Simulation summary

Crystal  Symmetry  Case  Theory  Remark  Theoretical band gap [eV]  experiment
TaVSe2  R-3m, #166  on the lattice of TaVS2  LDA  -  0.00  -
alpha-CoSO4  -  no spin  r2SCAN+rVV10  -  0.00  -
Li8HfO6  R-3, #148  +3% uniaxial strain along [0001], other dimensions held  GLLB-SC  -  8.71  -
rutile WO2  P4_2/mnm, #136  -  LDA (VWN)  -  0.00  -
MnGeS2  C2/m  -  PBE  -  0.16  -
Pb2ZrTiO6  Fm-3m, #225  at 7.5 GPa  r2SCAN  -  2.77  -
MnPtPdNi  Pmmm  -  TPSS  -  0.00  -
KLaZr2O6  Amm2  at 4 GPa  PBE  -  3.24  -
Ca6TiO8  Fm-3m, #225  -  PBEsol  -  3.48  -
Ge4SSe3  Pm  -  GLLB-SC  -  1.43  GeS0.25Se0.75 (alloy, Pnma): band gap 1.27 eV (nanostructure, diffuse reflectance)
WMoS3Se  P3m1  -2.25% biaxial strain in the (0001) plane, other dimensions held  HSE06@PBE  -  1.20  -
rutile TiO2  P4_2/mnm, #136  -1% uniaxial strain along [001]  GW (G₀W₀@PBE)  -  3.18  unstrained TiO2 (rutile, P42/mnm): band gap 3.0 eV
2H-GaAs  -  -  PW91  doubtful: the gap is so narrow that the bands may be crossed or inverted  0.11  GaAs (F-43m): band gap 1.42 eV (300 K, bulk)
Cu2MgHfO4  P-3m1, #164  -  HSE06  doubtful: the step to a band edge, which was taken from another method's bands, may not hold here  0.46  -
Mg2Cd2SSeTe2  Pmm2  +1% biaxial strain in the (001) plane  r2SCAN  -  1.63  -
InGaP2  Pmn21  +1% uniaxial strain along [100]  HSE06@PBE  -  1.85  unstrained Ga0.5In0.5P (alloy, F-43m): band gap 1.85 eV (direct)